Simulation summary

Calculations on a nanosheet of BiSbS3 with HSE06@PBE yield a theoretical Eg^dir of 1.744 eV.
Calculations on orthorhombic SiCO4 (C2221) (at 5 GPa) with PBE0@PBE yield a theoretical Eg^dir of 9.370 eV.
Calculations on NaMnAs (P4/nmm) with HSE06 yield a theoretical Eg^dir of 1.901 eV and a largest atomic spin magnetic moment of 4.097 μ_B. In the lab, NaMnAs (P4/nmm) shows an ordered moment of 4.01 μB (PbFCl type, for Mn, extrapolated to 0 K).
With HSE06@PBE, we obtain for InGaAl2P4 (Cm) (-3% biaxial strain in the (001) plane) a theoretical Eg^dir of 2.385 eV.
With HSE06, we obtain for a nanosheet of CdI2 (+0.75% biaxial strain in its plane) a theoretical Eg^dir of 3.749 eV.
With MS2, we obtain for GeSnO3 (Pm-3m) a theoretical Eg^dir of 2.523 eV.
Calculations on Ca2PbZrO6 (Fm-3m) (on the lattice of Sr2PbZrO6) with HSE06@PBE yield a theoretical Eg^dir of 4.331 eV.
Calculations on monoclinic SiCl3 (C2/m) with HSE06@PBE yield a theoretical Eg^dir of 6.211 eV.
Calculations on rhombohedral Bi2InScO6 (R3) (+4.5% shear strain between [0001] and [11-20]) with r2SCAN yield a theoretical Eg^dir of 3.619 eV.
Calculations on zinc-blende MgO with HSE06 yield a theoretical Eg^dir of 5.064 eV. In experiments on MgO (magnesia, Fm-3m), the band gap is 7.8 eV.
With GW (G₀W₀@PBE), we obtain for cubic CdCsF3 (Pm-3m) (on the lattice of CsMgF3) a theoretical Eg^dir of 8.846 eV.
With HSE06@PBE, we obtain for cubic PbFCl (F-43m) a theoretical Eg^dir of 5.113 eV. Experimentally, PbFCl (P4/nmm) has an optical gap of 4.59 eV (single crystal, transmission edge).
With HSE06@PBE, we obtain for AlIn3O6 (R3) a theoretical Eg^dir of 3.148 eV.
Calculations on tetragonal HfBaO2S (P4/mmm) (at 3 GPa) with HSE06@PBE yield a theoretical Eg^dir of 3.755 eV.
Calculations on tetragonal TiCa2SiO6 (P4/mmm) (-0.5% uniaxial strain along [110]) with LAK yield a theoretical Eg^dir of 3.110 eV.
Calculations on orthorhombic FeB2 (Pnma) (+1% biaxial strain in the (010) plane) with HSE06 yield a theoretical Eg^dir of 1.430 eV.